PBE0 predicts that CdTiO3 in Pnma has a calculated Eg^dir of 4.398 eV. In the lab, it shows a band gap of 2.8 eV (powder, diffuse reflectance). rev-vdW-DF2 gives AlBN2 in Cm (at 12 GPa) a cell length a of 12.62 Å, a unit-cell parameter b of 2.687 Å, a lattice constant c of 7.227 Å, a volumetric mass density of 3.105 g/cm^3 and a mean nearest-neighbor separation of 1.577 Å. PBE+D3(BJ) predicts that rhombohedral GaInTe2 in R3m has an average volume per atom of 32.2 A^3/atom. r2SCAN+D3(BJ) gives 1T-TiSe2 in P-3m1 an average volume per atom of 21.8 A^3/atom. In experiments on TiSe2 (P-3m1), the volume is 21.80 Å³/atom (diffraction). GGA-PBE predicts that rhombohedral SnGa3Pt2 in R3m has a volumetric mass density of 10.15 g/cm^3, a mean nearest-neighbor separation of 2.613 Å, a cell length a of 4.339 Å, a lattice constant c of 21.61 Å and an average nearest-neighbor distance at the 4-coordinate Ga site of 2.661 Å. PET-OMat-S (machine-learned potential) gives orthorhombic TaTi in Cmmm an average volume per atom of 17.7 A^3/atom. PET-MAD-S 1.6 (machine-learned potential) predicts that orthorhombic GaIn3N2As2 in Pmm2 has a wavenumber of the lowest-lying optical phonon at the Brillouin zone centre (negative if imaginary) of 49.40 1/cm. GGA-PBEsol predicts that a sheet of Sb4S3SeTe2 (+2.4% uniaxial strain in its plane, at right angles to a shortest lattice vector, other dimensions held) (remark: doubtful) has an ionization potential (IP) of 5.23 eV. GGA-PBE gives w-boron nitride an effective mass of electrons of 0.41 m0. GW (G₀W₀@PBE) predicts that tetragonal BTO in P4mm (at 2 gigapascals) has a calculated bandgap of 3.27 eV. In the lab, BaTiO3 (P4mm) at ambient pressure shows a band gap of 3.1 eV (single crystal). r²SCAN predicts that orthorhombic HAuO2 in Pmn21 (at 10 gigapascals) has a D(E) averaged from about 0.2 eV below to about 0.2 eV above EF of 0.356 states/eV per atom. SevenNet-0 (machine-learned potential) predicts that ZnHfO3 in R3c has a wavenumber of the lowest-lying optical phonon at the Brillouin zone centre (negative if imaginary) of 77.58 1/cm. PET-OMAD-S (machine-learned potential) predicts that tetragonal LiCl (lithium chloride) in I4/mmm (remark: doubtful: it includes the strain energy of another functional's geometry) has an enthalpy of formation of -1.82 eV per atom. As measured, LiCl (Fm-3m) has a formation enthalpy of -408.5 kJ/mol (compiled standard enthalpy). GGA-PBE gives MgCoO2 in Cm (+1% biaxial strain in the (100) plane, other dimensions held) a net magnetic moment μ of 0.00 μ_B/atom. MACE-MPA-0 (machine-learned potential) predicts that monoclinic ZrSc2CaO6 in P21/c has an average volume per atom of 13.1 A^3/atom. GGA-PBE predicts that hexagonal TlNi2Fe6Lu3 in P63/mmc has a maximum local spin moment of 2.200 Bohr magnetons. PET-OMAD-S+D3(BJ) (machine-learned potential) predicts that orthorhombic AlIn2N3 in Cmc21 (uniaxially strained by -2% along [010]) has an average volume per atom of 13.2 A^3/atom. GGA-PBEsol gives cubic K (potassium) in Fm-3m (remark: doubtful) an average volume per atom of 71.0 A^3/atom. When K (Im-3m) is measured, the volume is 75.62 Å³/atom (diffraction). MACE-MPA-0 (machine-learned potential) gives orthorhombic TiNbPb2O6 in Pmm2 a compression modulus of 76 GPa. GGA-PBEsol predicts that cubic AuAgLi2 in Fm-3m has an average volume per atom of 14.8 A^3/atom. PET-OMat-S (machine-learned potential) gives L10 ZnPt ((001) in-plane biaxial strain of -2%) a wavenumber of the lowest-lying optical phonon at the Brillouin zone centre (negative if imaginary) of 146.1 1/cm. LDA gives tetragonal TiZrBa2O6 in P4mm ((110) in-plane biaxial strain of +3%) a calculated bandgap of 1.64 eV. Experimentally, unstrained TiZrBa2O6 (alloy, Pm-3m) has a band gap of 3.3 eV (diffuse reflectance). vdW-DF2 predicts that cubic BaZrO3 in Pm-3m (+0.8% uniaxial strain along [111]) has a total energy per atom referenced to zero strain of 0.669 meV per atom and an axial stress under uniaxial loading (tensile positive) of 1.683 GPa. GGA-PBEsol gives CdCr2Te4 in Fd-3m a volumetric mass density of 6.378 g/cm^3, a mean nearest-neighbor separation of 2.721 Å, a cell length a of 11.48 Å and an average nearest-neighbor distance at the 4-coordinate Te site of 2.729 Å. GGA-PBEsol predicts that cubic NiS (nickel(II) sulfide) in Fm-3m ((001) in-plane biaxial strain of -0.5%) has a volumetric mass density of 6.015 g/cm^3, a mean nearest-neighbor separation of 2.316 Å, a shortest center-to-vertex distance in the Ni coordination polyhedron of 2.316 Å, a largest Ni–ligand distance in the first coordination shell of 2.335 Å and a lattice strain Δd/d0 of the (001) planes of 0.288 %. Experiment gives unstrained NiS (phase not stated) a density of 5.6 g/cm³. GGA-PBE predicts that monoclinic Cu5AgI6 in Pm (uniaxially strained by -0.75% along [010]) has a calculated bandgap of 1.05 eV. MACE-MPA-0+D3(BJ) (machine-learned potential) predicts that trigonal GdScO3 (gadolinium scandate) in P3m1 has an average volume per atom of 12.7 A^3/atom. Measurements on GdScO3 (Pnma) find a volume of 12.47 Å³/atom (diffraction). GW (G₀W₀@PBEsol) predicts that trigonal Ga2PAs in P3m1 (at 1.5 gigapascals) has a calculated Eg^dir of 1.595 eV. In the lab, GaP0.5As0.5 (alloy, F-43m) shows a smallest direct gap of 2.04 eV (polycrystal, 1e+17 carriers per cm³, 300 K, electroreflectance). PET-OMat-S (machine-learned potential) predicts that Ta2NbN3 in P-6 has a wavenumber of the lowest-lying optical phonon at the Brillouin zone centre (negative if imaginary) of 155.3 1/cm. EAM (force field) gives AlCu in R-3m an average volume per atom of 13.0 A^3/atom. In the lab, AlCu (C2/m) shows a volume of 14.03 Å³/atom (diffraction). SevenNet-l3i5+D3(BJ) (machine-learned potential) gives triclinic Ti3ZrO8 in P1 an enthalpy of formation of -3.12 eV per atom. rev-vdW-DF2 gives trigonal Sn3VS7Se in P3m1 ((0001) in-plane biaxial strain of +1%) a calculated bandgap of 0.00 eV.